DFT results

Formula & Space group & System & Method & Remark & Calculated smallest direct gap [eV] & experiment \\
\hline
SnSi₆Ge₇ & R3m & uniaxial [0001] strain of +2% & hybrid DFT (HSE06) & - & 0.571 & - \\
Cd2SeTe & R3m & +2.4% biaxial strain in the (0001) plane, other dimensions held & PW91 & doubtful: the gap is so narrow that the bands may be crossed or inverted & 0.136 & - \\
PbZnTe2 & P3m1 & - & HSE06@PBE & - & 1.492 & - \\
SrBiSbO6 & P312 & - & HSEsol & - & 3.304 & - \\
Al₃GaO₆ & R3 & - & HSE06@PBE & - & 6.408 & Al3GaO6 (alloy, R-3c): band gap = 7.88 eV (film, XPS energy-loss onset) \\
ScLuO₃ & P3m1 & +2.4% biaxial strain parallel to (0001) & DFT (LDA) & - & 3.829 & - \\
InAlS₃ & Cm & uniaxial [010] strain of -3% & GW (G0W0 from PBE) & - & 2.643 & - \\
pre-perovskite PbTiO3 & I4/m & -2.25% biaxial strain in the (110) plane, other dimensions held & DFT-PBE & - & 2.496 & - \\
Hf₃Sn₃N₈ & R3̄m & - & DFT-PBE & - & 0.225 & - \\
galaxite (MnAl₂O₄) & - & - & DFT-PBEsol & - & 2.315 & - \\
shcherbinaite (V₂O₅) & - & -2.4% biaxial strain parallel to (001) & DFT-PBEsol & - & 2.141 & unstrained V2O5 (Pmmn): smallest direct gap = 2.3 eV (powder, diffuse reflectance) \\
YSc₄N₅ & Immm & - & r2SCAN+rVV10 & - & 0.897 & - \\
Cs₄HfTiCl₁₂ & R3̄m & - & HSEsol & - & 3.701 & - \\
HfO2 & P6422 & - & WC & - & 4.749 & HfO2 (monoclinic, P21/c): smallest direct gap = 5.61 eV (powder, 300 K, diffuse reflectance) \\
monoclinic NiP₂ & - & - & HSEsol & - & 1.486 & optical gap = 0.73 eV (300 K, direct) \\
HfTi₃O₈ & P4̄m2 & +6.75% [110]/[001] shear strain & GW (G0W0 from PBEsol) & doubtful: the cells may differ in a second way, such as a distortion that only some of them made, so their differences needn't come from the stated change & 4.023 & - \\